{"formula": "Ti3MoC3N", "sg": "R3m, #160", "case": "-2.25% equibiaxial strain in (10-10)", "xc": "GFN1-xTB (tight binding)", "energy relative to the unstrained cell [meV/atom]": 12.02, "mean in-plane stress, positive in tension [GPa]": -9.113}
{"formula": "ScTaCoZn", "sg": "P4mm, #99", "xc": "PBEsol+DMFT", "largest lasting moment of a d shell in the paramagnet [μB]": 0.324, "largest instantaneous moment of a d shell [μB]": 1.479, "mass enhancement of the quasiparticles": 1.251}
{"formula": "B8 MgTe", "case": "under uniaxial strain of +0.5% in the [1-100] direction", "xc": "r²SCAN", "computed band gap [eV]": 1.3, "observed": "unstrained MgTe (phase not stated): band gap 3.5 eV (approximate value)"}
{"formula": "BaCu2S2", "sg": "I4/mmm", "case": "-1.5% uniaxial strain along [110]", "xc": "PET-MAD-S 1.6 (machine-learned potential)", "volume [Å³/atom]": 19, "observed": "unstrained BaCu2S2 (Pnma): volume 19.67 Å³/atom (diffraction)"}
{"formula": "CdHgZnS3", "sg": "P3m1, #156", "xc": "r²SCAN", "lowest optical phonon at the zone centre (negative if imaginary) [cm⁻¹]": 25.77}
{"formula": "Xe", "sg": "P63/mmc, #194", "xc": "HSE06+D3", "density [g/cm³]": 3.036, "mean distance to the nearest neighbour [Å]": 4.662, "lattice constant a [Å]": 4.662, "lattice constant c [Å]": 7.633, "shortest distance from Xe to another atom [Å]": 4.662, "observed": "Xe (P63/mmc): a = 4.34 Å (film, 26 K); Xe (fcc, Fm-3m): density 3.78 g/cm³ (4 K)"}
{"formula": "cubic KCdF3", "sg": "Pm-3m", "xc": "MS-B86bl", "volume [Å³/atom]": 18, "observed": "KCdF3 (Pnma): volume 16.13 Å³/atom (diffraction)"}
{"formula": "V5Pt", "sg": "C2/m, #12", "xc": "OFR2", "energy of formation [eV/atom]": -0.3}
{"formula": "MnFe2Al3", "sg": "Cmmm, #65", "case": "pressurized to 4 GPa", "xc": "WC", "net moment [μB/atom]": 0.5}
{"formula": "RhCuAl4", "sg": "C2/m, #12", "xc": "HSE12s", "density of states within about 0.2 eV of the Fermi level [states/eV per atom]": 0.228}
{"formula": "V4Re3", "sg": "R-3m, #166", "xc": "r²SCAN", "density [g/cm³]": 13.16, "mean distance to the nearest neighbour [Å]": 2.604, "lattice constant a [Å]": 4.254, "lattice constant c [Å]": 18.41, "mean distance from the Re site to its 8 nearest neighbours [Å]": 2.611}
{"formula": "Pt3AgAu", "sg": "Cm, #8", "case": "R3m configuration", "xc": "N12", "remark": "doubtful: it includes the strain energy of another functional's geometry", "energy relative to the Cm order [meV/atom]": 11.09}
{"formula": "Pt3B2", "sg": "Imma, #74", "xc": "r²SCAN", "density of states within about 0.2 eV of the Fermi level [states/eV per atom]": 0.358}
{"formula": "Ru9Mo", "sg": "P-6m2, #187", "xc": "BLYP", "computed band gap [eV]": 0.0}
{"formula": "Ta3Nb2CrC6", "sg": "P3m1", "case": "-4.5% uniaxial strain along [1-100], other dimensions held", "xc": "MS-PBEl", "net moment [μB/atom]": 0.2}
{"formula": "Ag2SnWO6", "sg": "R3, #146", "xc": "GGA-PBEsol", "remark": "doubtful", "hole mass (harmonic mean over directions) [m_e]": 2.611}
{"formula": "Au5AgSb", "sg": "P4/mmm, #123", "xc": "PET-OMat-S (machine-learned potential)", "shear modulus (Hill average) [GPa]": 14.62, "Young's modulus (Hill average) [GPa]": 41.73, "elastic constant C11 [GPa]": 110.8, "elastic constant C12 [GPa]": 81.67, "elastic constant C13 [GPa]": 90.47, "elastic constant C33 [GPa]": 116.4}
{"formula": "LaAgIn5", "sg": "P4/mmm", "case": "-0.75% biaxial strain in the (001) plane", "xc": "HSE", "volume [Å³/atom]": 26}
{"formula": "Fe7Co2", "sg": "P-3m1", "case": "+1% biaxial strain in the (0001) plane", "xc": "PET-OMat-S (machine-learned potential)", "energy relative to the unstrained cell [meV/atom]": 2.569, "mean in-plane stress, positive in tension [GPa]": 3.597}
{"formula": "CoOF", "sg": "P41212, #92", "case": "↑↓↑↓ spin order", "xc": "GGA-PBEsol", "computed band gap [eV]": 0.0}
{"formula": "Nb2TaMo6", "sg": "C2/m, #12", "case": "ε = -4.5% along [100], all other strain components zero", "xc": "GGA-PBEsol", "density of states within about 0.2 eV of the Fermi level [states/eV per atom]": 0.502, "energy relative to the unstrained cell [meV/atom]": 45.06, "uniaxial stress, positive in tension [GPa]": -20.67}
{"formula": "Y2Cr3Al", "sg": "R-3m", "xc": "optPBE-vdW", "volume [Å³/atom]": 18}
{"formula": "C4H8N2O3", "sg": "P21", "case": "at 3 GPa", "xc": "rVV10", "volume [Å³/atom]": 7, "observed": "C4H8N2O3 (P21) at ambient pressure: volume 8.03 Å³/atom (90 K, diffraction)"}
{"formula": "ZnO2", "sg": "Pa-3", "case": "+3% uniaxial strain along [110]", "xc": "TASK", "reflectance at 589 nm [%]": 8.670, "refractive index at 589 nm": 1.835, "extinction coefficient at 589 nm": 0.000, "refractive index at 193 nm": 1.941, "extinction coefficient at 193 nm": 0.134}
{"formula": "RuNb3", "sg": "P21/m, #11", "xc": "PET-OMat-S (machine-learned potential)", "energy of formation [eV/atom]": -0.1}
{"formula": "CsRbMnF5", "sg": "Pmmm", "xc": "SevenNet-l3i5 (machine-learned potential)", "lowest optical phonon at the zone centre (negative if imaginary) [cm⁻¹]": 43.89}
{"formula": "LuWF6", "sg": "Fm-3m, #225", "xc": "GGA-PBEsol", "density of states within about 0.2 eV of the Fermi level [states/eV per atom]": 1.639, "shear modulus (Hill average) [GPa]": 25.17, "Young's modulus (Hill average) [GPa]": 69.59, "elastic constant C11 [GPa]": 263.4, "elastic constant C12 [GPa]": 15.90, "elastic constant C44 [GPa]": 0.38}
{"formula": "Hf2Sn2S5Se3", "sg": "Pm", "case": "on the lattice of Hf2Ti2S5Se3", "xc": "TM", "density of states within about 0.4 eV of the Fermi level [states/eV per atom]": 0.132}
{"formula": "Ti3Co2RuSi3", "sg": "Amm2, #38", "xc": "HSE", "remark": "doubtful: the average over energy may be far from the value at the Fermi level itself, and can even change the other way", "density of states within about 0.2 eV of the Fermi level [states/eV per atom]": 0.336}
{"formula": "In3IrO6", "sg": "R-3, #148", "xc": "MS1", "remark": "doubtful: it includes the strain energy of another functional's geometry", "energy of formation [eV/atom]": -1.3}
{"formula": "MnBAsO", "sg": "Pmc21, #26", "xc": "r²SCAN", "net moment [μB/atom]": 0.0}
{"formula": "CuCd2GaSe4", "sg": "Pmn21, #31", "xc": "r²SCAN", "lattice constant a [Å]": 8.222, "lattice constant b [Å]": 7.210, "lattice constant c [Å]": 6.810, "density [g/cm³]": 5.545, "mean distance to the nearest neighbour [Å]": 2.479}